[PBEsol+SOC] L12 Fe3Pt [Pm-3m]: net magnetization = 2.05 μ_B/atom; vs experiment: saturation moment per atom = 2.2 μB (Cu3Au (L1_2) type, ordered, extrapolated to 0 K, magnetization)
[LDA+U] CuTaVO6 [P1] (remark: not the ground state): net magnetization = 0.11 μ_B/atom
[PBEsol] O3-lithium chromite, ferromagnetic (101̄1) sheets with alternating magnetization: net magnetization = 0.00 μ_B/atom
[SCAN] α-manganese sulphate, under biaxial strain of -2.4% in the (001) plane: net magnetization = 0.83 μ_B/atom
[vdW-DF-cx] tetragonal CoPtAg₂Al₄ [P4mm, tetragonal]: net magnetization = 0.06 μ_B/atom
[AM05] γ′-trinickel aluminide: net magnetization = 0.17 μ_B/atom; vs experiment: saturation moment per atom = 0.0575 μB (L12)
[PBEsol+SOC] L12 Ni3Fe [Pm-3m], +3% biaxial strain in the (111) plane: net magnetization = 1.19 μ_B/atom; vs experiment: unstrained Ni3Fe (Pm-3m): saturation moment per atom = 1.183 μB (magnetic induction)
[r2SCAN] tetragonal CeVO₄ (cerium orthovanadate) [I4₁/a, tetragonal]: net magnetization = 0.17 μ_B/atom